Computed values

At the PBEsol level, Pb$_{3}$SnO (Pm-3m) shows an incompressibility of 61 GPa.
At the GFN1-xTB (tight binding) level, Si5C3Ge2 (I-4m2) (at 3 GPa) shows an atomic volume of 14.8 A^3/atom.
According to CHGNet 0.3.0 (machine-learned potential), Mn (Im-3m) has an atomic volume of 10.9 A^3/atom. When Mn (I-43m) is measured, the volume is 12.21 Å³/atom (298 K, diffraction).
According to PBE, KBa$_{3}$Ru$_{2}$O$_{9}$ (P6$_{3}$/mmc) has a magnetic moment of 0.33 μ_B/atom.
At the PBEsol level, PbFe2SnO6 (R3) (-1.6% uniaxial strain along [0001]) shows a magnetic moment of 0.00 μ_B/atom.
According to MACE-MPA-0+D3(BJ) (machine-learned potential), LiMnO2 (P-1) (-1.5% biaxial strain in the (001) plane) has a strain energy of 4.880 meV/atom and an avg. in-plane stress (+ = tension) of -5.550 GPa.
According to PBE, TaSbS$_{5}$ (I4mm) has a D(E) averaged from about 0.2 eV below to about 0.2 eV above E$_{F}$ of 0.457 states/eV per atom.
According to PBEsol+D4, Se (P3121) has a calculated energy gap of 0.22 eV. In experiments on it, the band gap is 1.74 eV (hexagonal, 300 K).